{"compound": "ScGaO3", "space_group": "R-3", "system": "R-3 ordering, 38% unlike pairs", "method": "DFT-PBEsol", "theoretical electronic band gap [eV]": 4.2}
{"compound": "Mg3Sc2N4", "space_group": "C2/c", "system": "in the unit cell of Mg3Al2N4", "method": "revTPSS", "harmonic mean of the directional hole effective masses [m0]": 0.758}
{"compound": "ordered ZnSe0.5Te0.5", "space_group": "P3m1", "method": "DFT (LDA)", "bulk elastic modulus [GPa]": 62}
{"compound": "TiMoCo", "space_group": "Ima2", "system": "+2.4% (100) biaxial strain", "method": "PET-OMat-S (machine-learned potential)", "ΔE vs. the undeformed cell [meV atom⁻¹]": 15.31, "mean in-plane stress (negative in compression) [GPa]": 7.073}
{"compound": "ordered Si0.125Ge0.875", "space_group": "Cm", "method": "DFT-r2SCAN", "cell volume per atom [A^3/atom]": 22}
{"compound": "CrO3", "space_group": "Ama2", "system": "+1% uniaxial strain along [100]", "method": "r2SCAN+D3(BJ)", "unit-cell parameter a [Å]": 5.780, "lattice constant b [Å]": 8.268, "unit cell dimension c [Å]": 4.684, "theoretical density [g/cc]": 2.967, "maximum first-shell bond length around chromium [Å]": 1.754, "mean ε_trans [%]": -0.261, "experiment": "CrO3 (oC16, Ama2): a = 5.74 Å (on the paper's own axes); unstrained CrO3 (Ama2): density 2.82 g/cm³ (single crystal, X-ray density, X-ray diffraction)"}
{"compound": "LiNbO3", "space_group": "C2/m", "method": "HSE06@PBE", "theoretical minimum direct band gap [eV]": 5.700, "experiment": "LiNbO3 (R3c): smallest direct gap 3.9 eV (single crystal, 298 K, direct transition)"}
{"compound": "ordered Ge0.25Si0.75", "space_group": "C2/m", "system": "under uniaxial strain of +1.5% in the [100] direction", "method": "Tersoff (force field)", "cell volume per atom [A^3/atom]": 21}
{"compound": "Al3PAs2", "space_group": "P3m1", "method": "PET-OMAD-S (machine-learned potential)", "remark": "without LO-TO splitting", "highest phonon wavenumber at q = 0 (without LO–TO splitting) [1/cm]": 424}
{"compound": "FeZn13", "space_group": "C2/m", "system": "+0.5% (001) biaxial strain", "method": "CHGNet 0.3.0 (machine-learned potential)", "cell volume per atom [A^3/atom]": 15, "experiment": "unstrained FeZn13 (C2/m): volume 14.66 Å³/atom (293 K, diffraction)"}
{"compound": "Sn2S3Se", "space_group": "P3m1", "system": "+0.5% biaxial strain in the (0001) plane", "method": "PET-MAD-S 1.6+D3(BJ) (machine-learned potential)", "ΔE vs. the undeformed cell [meV atom⁻¹]": 0.522, "mean in-plane stress (negative in compression) [GPa]": 0.710}
{"compound": "cubic CdTe", "space_group": "F-43m", "system": "under uniaxial strain of +3.6% in the [001] direction", "method": "rSCAN", "ΔE vs. the undeformed cell [meV atom⁻¹]": 3.448, "applied uniaxial stress (σ > 0 for tension) [GPa]": 0.953}
{"compound": "CdHgZn2Te4", "space_group": "P3m1", "method": "DFT-PBEsol", "formation energy per atom [eV per atom]": -0.3}
{"compound": "ordered ZnS0.6Se0.4", "space_group": "R3m", "method": "r2SCAN+SOC", "remark": "doubtful: it includes the strain energy of another functional's geometry", "formation energy per atom [eV per atom]": -0.9}
{"compound": "ordered Sn0.25Ge0.75Te", "space_group": "C2/m", "method": "DFT-r2SCAN", "formation energy per atom [eV per atom]": -0.1}
{"compound": "ordered AlP0.5As0.5", "space_group": "R3m", "method": "DFT-PBE", "polycrystalline transverse sound velocity [km/s]": 3.804, "Debye temperature (elastic) [K]": 448.0}
{"compound": "ordered In0.25Ga0.75S", "space_group": "P3m1", "method": "PBE+D3(BJ)", "m_e* [m0]": 0.18}
{"compound": "cubic ScN", "system": "shear strain of +0.75% between the [001] and [110] directions", "method": "DFT-HSE06", "theoretical minimum direct band gap [eV]": 2.001, "experiment": "unstrained ScN (rock-salt, Fm-3m): smallest direct gap 2.1 eV"}
{"compound": "ordered ZnS0.5Te0.5", "space_group": "P3m1", "method": "DFT-PBEsol", "unit-cell parameter a [Å]": 4.044, "unit cell dimension c [Å]": 19.87, "theoretical density [g/cc]": 5.142, "mean distance to the closest neighbouring atom [Å]": 2.413}
{"compound": "AgZr2", "space_group": "I4/mmm", "method": "DFT-r2SCAN", "cell volume per atom [A^3/atom]": 21, "experiment": "volume 21.08 Å³/atom (diffraction)"}
{"compound": "tetragonal SrC2", "space_group": "I4/mmm", "method": "DFT-PBE", "low-frequency dielectric constant": 10}
{"compound": "D023 ZrAl3", "space_group": "I4/mmm", "system": "+4.5% biaxial strain in the (001) plane", "method": "PET-MAD-S 1.6 (machine-learned potential)", "cell volume per atom [A^3/atom]": 18, "experiment": "unstrained ZrAl3 (I4/mmm): volume 17.26 Å³/atom (diffraction)"}
{"compound": "ordered Mg0.5Zn0.5O", "space_group": "Cm", "system": "under uniaxial strain of -2% in the [100] direction", "method": "rigid-ion Morse (force field)", "cell volume per atom [A^3/atom]": 12}
{"compound": "Ti5C2N3", "space_group": "I4/mmm", "system": "-0.5% (110) biaxial strain", "method": "PET-MAD-S 1.6 (machine-learned potential)", "ΔE vs. the undeformed cell [meV atom⁻¹]": 0.957, "mean in-plane stress (negative in compression) [GPa]": -3.133}
{"compound": "L12 NbZn3", "method": "MACE-MPA-0 (machine-learned potential)", "aggregate compressional wave velocity V_P [km/s]": 6.048, "polycrystalline transverse sound velocity [km/s]": 3.359, "Debye temperature (elastic) [K]": 448.2}
{"compound": "Cr3Ta3C4", "space_group": "P-3m1", "system": "at p = 5 GPa", "method": "LAK", "remark": "doubtful", "cell volume per atom [A^3/atom]": 12}
{"compound": "MgNiGeO4", "space_group": "Imma", "method": "PBE+U", "cell volume per atom [A^3/atom]": 11}
{"compound": "InAl3B2N6", "space_group": "P3m1", "system": "in the unit cell of GaAl3B2N6", "method": "DFT-PBE", "theoretical minimum direct band gap [eV]": 1.163}
{"compound": "Sb", "space_group": "Pm-3m", "method": "PBE+D3(BJ)", "average Fermi velocity [10⁵ m/s]": 16.19}
{"compound": "2H-AlP", "method": "DFT-r2SCAN", "cell volume per atom [A^3/atom]": 20}
{"compound": "rhombohedral BaTiO3", "system": "+1.6% (0001) biaxial strain", "method": "DFT (LDA)", "cell volume per atom [A^3/atom]": 13, "experiment": "unstrained BaTiO3 (R3m): volume 12.83 Å³/atom (diffraction)"}
{"compound": "TiTaWSi6", "space_group": "P2", "system": "under uniaxial strain of -1.5% in the [001] direction", "method": "DFT-r2SCAN", "cell volume per atom [A^3/atom]": 14}